Compound  Space group  Case  Method  Remark  Result  expt.
Lu2Cu2In  P4/mbm  (101) surface, 9.8 Å film  r2SCAN+SOC  doubtful: it includes the strain energy of another functional's geometry  specific surface energy 1.46 J/m^2  -
Ir₈V  -  (110) slab, approximately 11 Å thick, {100} in cubic notation, with cobalt replacing the outermost iridium  PBEsol  -  mean distance to the closest neighbouring atom 2.500 Å; thickness t measured between outermost atomic centres 8.907 Å; nearest-neighbor distance between a substituted site and the rest of the film 2.433 Å  -
Mg2AgGaSe3S  Cm  -  SevenNet-l3i5 (machine-learned potential)  -  average volume per atom 25.4 Å^3/atom  -
monoclinic BiPd₄Se  C2/m  Pt on the Pd site (next to 1 Bi, 7 Pd and 3 Se), 1/16 substitution  LDA  doubtful: it includes the strain energy of another functional's geometry  substitution energy E_sub 0.49 eV  -
orthorhombic Hg₅O₄Cl₂  Ibam  -  HSE06  -  lattice parameter a 6.196 Å; lattice parameter b 11.90 Å; c lattice constant 11.70 Å  a = 6.02, b = 11.5, c = 11.75 Å (diffraction, on the paper's own axes)
monoclinic In₅Ag₄  C2/m  (100) surface, 5.0 Å thick film  HISS  -  calculated bandgap 0.00 eV  -
orthorhombic Co₇Ge  Pmm2  neutral vacant Co site (site 2 of 5), 32-atom supercell, Ge-rich conditions  PBEsol  -  ΔEf 1.39 eV  -
monoclinic Pt₃Nb₂  C2/m  Fe on the Pt site (next to 8 Nb and 4 Pt), 1/21 substitution  r2SCAN  -  DOS within ~0.4 eV of EF 0.638 states/eV per atom  -
monoclinic CuTa₅  C2/m  (110) surface, 12.8 Å thick film  optB88-vdW  -  DOS within ~0.2 eV of EF 0.946 states/eV per atom  -
triclinic Ni₆Ir₂Mn  P-1  (001) surface, 16.2 Å thick film  r2SCAN+rVV10  not the ground state  DOS within ~0.2 eV of EF 0.906 states/eV per atom; spin polarisation near the Fermi level -41.03 %; highest spin magnetic moment among all atomic sites 3.524 Bohr magnetons  -
tetragonal BiAuSr₂  P4/mmm  neutral vacant Au site, relative to the pure elements, supercell of 32 atoms  rev-vdW-DF2  doubtful: it includes the strain energy of another functional's geometry  ΔEf 0.90 eV  -
Ti4N  Pm-3m  -  HISS  -  DOS within ~0.4 eV of EF 0.672 states/eV per atom  -
tetragonal Ga₃ZnTi₁₂  P4/mmm  neutral Zn on the Ti site (site 2 of 5), relative to the pure elements, supercell of 32 atoms  PBEsol  -  ΔEf 0.03 eV  -
monoclinic HgNa₂F₄  C2/m  -  vdW-DF3-opt2  doubtful  orientationally averaged effective hole mass (harmonic average) 2.917 mₑ  -
chalcopyrite-type BeSiP₂  -  -  HSE06  -  calculated bandgap 1.85 eV  -
orthorhombic NiIr₂  Immm  (001) surface, 11.7 Å thick film  HSE06  doubtful: it includes the strain energy of another functional's geometry  specific surface energy 3.68 J/m^2  -
tetragonal CuPtRhNb  I-4m2  (100) surface, 7.8 Å thick film  HSE06  -  WF 4.49 eV  -
orthorhombic Pb₄SSe₃  Pmm2  -  HSE06  -  calculated largest gap near EF 0.671 eV; calculated energy separation between the highest filled and lowest empty states 0.671 eV  -
KInBr3  P-3  Si substituting for In (site 2 of 2), 1 in 8  r2SCAN  -  substitution energy E_sub 2.38 eV  -
tetragonal Al₂AuPtCa  P4/nmm  (100) surface, 8.6 Å thick film  r2SCAN  -  mean distance to the closest neighbouring atom 2.623 Å; distance between the top and bottom atomic planes of the slab 6.938 Å; minimum atomic pair distance r_min 2.453 Å  -
monoclinic AlCu₂Zr₅  C2/m  Si on the Al site, 1/4 substitution  PET-OMat-S (machine-learned potential)  -  substitution energy E_sub -0.43 eV  -
orthorhombic Au₆Y₄SiGe  Fmm2  -  r2SCAN  -  formation energy from the elements -0.89 eV/atom  -
tetragonal MoTa₂Si₂  P4/mbm  (100) surface, 13.1 Å thick film  HSE03  -  WF 4.57 eV  -
AlB2-type magnesium diboride  P6/mmm  (10-11) surface, 6.3 Å thick film  PBEsol  -  WF 3.77 eV  -